UCu2P2O10 (C2/m), Cl on the O site (ClO) (site 4 of 4), 1 of 20 replaced; r2SCANh (remark: doubtful); M_tot per cell: 0.000 μB; maximum local spin moment: 0.662 μB
YHBrI (R3m), 2D sheet, N = 3 layers; HSE06+D3; calculated energy band gap: 3.95 eV
Sc3ZnGa3Ge2 (P-62m), (10-10) surface, 5.9 Å film; HSE06; calculated energy band gap: 0.00 eV
Ti3TaC2 (R-3m), neutral Xe interstitial, 24-atom cell; TPSS; DOS near E_F (about ±0.4 eV): 0.597 states/eV per atom
PdNi6 (I4/mmm), Au on the Ni site (AuNi) (site 2 of 3), 1 of 30 replaced; N12 (remark: doubtful: it includes the strain energy of another functional's geometry); ΔE_sub: 0.31 eV
W4Rh5Zn (P4/mmm), (110) surface, 7.8 Å film; r2SCAN; specific surface energy: 3.07 J/m^2
lead(II) carbonate (R32); HSE06; atomic volume: 15.1 Å^3/atom; vs expt.: PbCO3 (Pnma): volume 13.50 Å³/atom (diffraction)
SrHfCu4Al2 (P-6m2), neutral Hf-on-Cu antisite (HfCu) (11-fold site), 32 atoms per supercell; r2SCAN; DOS near E_F (about ±0.4 eV): 0.513 states/eV per atom